Simulation summary

At the HSEsol level, Tb₂Ti₂O₇ in Fd-3m, #227 (remark: 4f levels left out) shows a calculated minimum direct energy gap of 4.56 eV.

At the hybrid DFT (HSE06) level, TlIn₂I₃ in Cmcm, #63 shows a calculated minimum direct energy gap of 1.91 eV.

According to hybrid DFT (HSE06), Sr4As3 in Pbam has a calculated minimum direct energy gap of 1.37 eV.

At the hybrid DFT (HSE06) level, α-GeSe in Pnma shows a calculated minimum direct energy gap of 1.38 eV. Measurements on it find a smallest direct gap of 1.21 eV (orthorhombic layered, 300 K, photoreflectance).

According to hybrid DFT (HSE06), Na₃Zn₂SbO₆ in C2/m, #12 has a calculated minimum direct energy gap of 4.12 eV and a calculated SOC-corrected band gap of 3.99 eV.

According to hybrid DFT (HSE06), NaInSe2 in R-3m has a calculated minimum direct energy gap of 2.12 eV and a calculated SOC-corrected band gap of 1.77 eV.

At the hybrid DFT (HSE06) level, Zn2BeO3 in Cmc21 shows a calculated minimum direct energy gap of 3.94 eV, a mass density of 5.26 g/cc and an energy above the convex hull of competing phases of 28 meV/atom.

At the hybrid DFT (HSE06) level, hexagonal Bi2Ge2Te5 in P-3m1 shows a calculated minimum direct energy gap of 0.91 eV.

According to HSE06+D3, Ag₂HgGeTe₂Se₂ in C2, #5 has a calculated minimum direct energy gap of 0.65 eV, a calculated SOC-corrected band gap of 0.49 eV, a mass density of 6.80 g/cc and an energy above the convex hull of competing phases of 44 meV/atom.

At the hybrid DFT (HSE06) level, CoNbO₄ in C2/m, #12 shows a calculated minimum direct energy gap of 3.36 eV and a calculated SOC-corrected band gap of 3.37 eV.

At the hybrid DFT (HSE06) level, Ga₂Al₂C₃ in R-3m, #166 shows a calculated minimum direct energy gap of 2.78 eV, a calculated SOC-corrected band gap of 1.10 eV, a mass density of 4.57 g/cc and an energy above the convex hull of competing phases of 259 meV/atom.

At the hybrid DFT (HSE06) level, PbPo in Fm-3m shows a calculated minimum direct energy gap of 0.65 eV and a calculated SOC-corrected band gap of 0.00 eV.

At the hybrid DFT (HSE06) level, Ba₂Sc₂O₅ in Ima2, #46 shows a calculated minimum direct energy gap of 4.20 eV and a calculated SOC-corrected band gap of 4.19 eV.

According to hybrid DFT (HSE06), Ag₂ZnSnTe₃S in Cm, #8 has a calculated minimum direct energy gap of 0.46 eV.

According to hybrid DFT (HSE06), LuScN2 in R-3m has a calculated minimum direct energy gap of 1.73 eV and a calculated SOC-corrected band gap of 0.80 eV.

At the hybrid DFT (HSE06) level, Gd₃YO₆ in Ia-3, #206 shows a calculated minimum direct energy gap of 5.35 eV.